| Formula | Symmetry | Theory | Atomic volume [A^3/atom] | experiment |
|---|---|---|---|---|
| Si2As2O | Cmc21 | PBE+D3 | 20.1 | - |
| Zn3Li | P63/mmc | DFT (LDA) | 12.7 | - |
| Co3Ni3Sn4TeS3 | Cm | DFT (PBEsol) | 16.0 | - |
| In2Al2P3As | Cmm2 | PBE+D3(BJ)-ATM | 23.4 | - |
| CrHf2N3 | P-3m1 | MACE-MPA-0 (machine-learned potential) | 10.5 | - |
| ZnMgO2 | Cm | DFT (PBE) | 12.3 | - |
| La6In8GaGe | I4/m | optB88-vdW | 29.0 | - |
| PtWTe4 | P21/m | r2SCAN+D3(BJ) | 26.6 | - |
| Pd2SiGe | Pmc21 | DFT (PBEsol) | 15.2 | - |
| boron nitride | P-6m2 | DFT (LDA) | 8.7 | BN (F-43m): volume 5.91 Å³/atom (diffraction) |
| Ti2HgSn | Pmmm | PET-OMat-S (machine-learned potential) | 19.1 | - |
| Hf2Si2PI | P4mm | DFT (PBE) | 20.1 | - |
| TiMoN | I-4m2 | PET-MAD-S 1.6 (machine-learned potential) | 12.0 | - |
| Ag2InGaSe4 | I-4 | PET-OMat-S+D3(BJ) (machine-learned potential) | 26.2 | - |
| Al3NPAs | P3m1 | DFT (PBEsol) | 17.6 | - |
| CdPbSe2 | P4/mmm | DFT (r2SCAN) | 26.3 | - |
| TiNbSi4 | F222 | PET-MAD-S 1.6 (machine-learned potential) | 14.2 | - |
| Sn4PbSe5 | I4/mmm | MACE-MPA-0 (machine-learned potential) | 28.2 | - |
| β-tungsten | - | PET-MAD-S 1.6 (machine-learned potential) | 16.2 | volume 16.42 Å³/atom (diffraction) |
| CrAlZnS4 | Imma | PET-OMat-S (machine-learned potential) | 18.1 | - |
| SrBa | Pm-3m | DFT (PBE) | 58.8 | - |
| 2H-NbLiS2 | - | PET-OMat-S (machine-learned potential) | 16.0 | volume 15.49 Å³/atom (diffraction) |
| WMoSe4 | P-6m2 | GFN1-xTB (tight binding) | 19.4 | - |
| AlIn2Sb3 | P3m1 | DFT (LDA) | 31.5 | - |